Formula	Space group	System	Functional	Result	expt.
La<sub>2</sub>GeCl<sub>2</sub>	R-3m	(0001) in-plane biaxial strain of +1.6%	HSE06+D3	unit-cell parameter a 4.426 Å; lattice parameter c 28.12 Å; ρ 4.400 g/cc; mean nearest-neighbour distance 2.989 Å; minimum first-shell distance around La 2.970 Å; largest La–ligand distance in the first coordination shell 3.067 Å	-
CuAlSiTe<sub>4</sub>	I-4	(001) in-plane biaxial strain of -1%	HSE06 hybrid DFT	unit-cell parameter a 6.037 Å; lattice parameter c 11.33 Å; ρ 5.060 g/cc; mean nearest-neighbour distance 2.550 Å; minimum first-shell distance around Si 2.525 Å; largest Si–ligand distance in the first coordination shell 2.525 Å	unstrained CuAlSiTe4 (tetragonal): density 4.86 g/cm³ (calculated from X-ray cell)
Ta<sub>5</sub>Ru	C2/m	(001) in-plane biaxial strain of -0.5%	r2SCAN meta-GGA	unit-cell parameter a 10.28 Å; cell parameter along the b axis 3.231 Å; lattice parameter c 6.530 Å; ρ 16.28 g/cc; mean nearest-neighbour distance 2.778 Å; minimum first-shell distance around Ta 2.774 Å	-
InGa<sub>2</sub>Sc<sub>3</sub>N<sub>6</sub>	Amm2	(001) in-plane biaxial strain of -2%	r2SCAN meta-GGA	unit-cell parameter a 4.476 Å; cell parameter along the b axis 3.521 Å; lattice parameter c 19.23 Å; ρ 5.185 g/cc; mean nearest-neighbour distance 2.056 Å; minimum first-shell distance around N 1.988 Å	-
TiO<sub>2</sub>(B)	C2/m	uniaxial [100] strain of -0.5%	r2SCAN meta-GGA	unit-cell parameter a 12.15 Å; cell parameter along the b axis 3.750 Å; lattice parameter c 6.565 Å; ρ 3.706 g/cc; mean nearest-neighbour distance 1.856 Å; minimum first-shell distance around O 1.770 Å	TiO2 (C2/m): a = 12.197, b = 3.754, c = 6.535 Å (on the paper's own axes); unstrained TiO2 (TiO2(B), monoclinic, C2/m): density 3.73 g/cm³
Sr<sub>3</sub>In<sub>2</sub>O<sub>6</sub>	I4/mmm	(001) in-plane biaxial strain of -1.5%	r2SCAN meta-GGA	unit-cell parameter a 4.064 Å; lattice parameter c 20.66 Å; ρ 5.727 g/cc; mean nearest-neighbour distance 2.182 Å; minimum first-shell distance around O 2.078 Å; largest O–ligand distance in the first coordination shell 2.080 Å	-
Rb<sub>2</sub>VCl<sub>2</sub>Br<sub>4</sub>	I4/mmm	spin-parallel state	DFT (PBEsol)	unit-cell parameter a 7.257 Å; lattice parameter c 9.972 Å; ρ 3.873 g/cc; mean nearest-neighbour distance 2.656 Å	-
CdHg2Zn2S5	R3m	at 4 GPa	HSE06 hybrid DFT	unit-cell parameter a 3.943 Å; lattice parameter c 49.29 Å; ρ 6.041 g/cc; mean nearest-neighbour distance 2.398 Å; minimum first-shell distance around Hg 2.474 Å; largest Hg–ligand distance in the first coordination shell 2.499 Å	-
Y3Sc3C2	C2	-	r2SCAN meta-GGA	unit-cell parameter a 6.060 Å; cell parameter along the b axis 10.57 Å; lattice parameter c 6.057 Å; ρ 3.916 g/cc; mean nearest-neighbour distance 2.354 Å; ∠(a, c) of the conventional cell 111.5 degrees	-
Ta2AsP	Imm2	Imm2 order with 17% unlike pairs	r2SCAN meta-GGA	unit-cell parameter a 3.374 Å; cell parameter along the b axis 3.387 Å; lattice parameter c 34.81 Å; ρ 11.71 g/cc; mean nearest-neighbour distance 2.560 Å	-
CoIn<sub>2</sub>TiO<sub>6</sub>	R3	(0001) in-plane biaxial strain of +2.25%	DFT (PBEsol)	unit-cell parameter a 5.405 Å; lattice parameter c 13.69 Å; ρ 6.220 g/cc; mean nearest-neighbour distance 2.003 Å; minimum first-shell distance around Ti 1.914 Å; largest Ti–ligand distance in the first coordination shell 2.097 Å	-
BaSrTiRuO6	F-43m	+1.5% uniaxial strain along [111]	r2SCAN meta-GGA	unit-cell parameter a 7.935 Å; ρ 6.248 g/cc; mean nearest-neighbour distance 2.138 Å; minimum first-shell distance around Ti 1.973 Å; largest Ti–ligand distance in the first coordination shell 1.973 Å; average strain perpendicular to the loading direction -0.394 %	-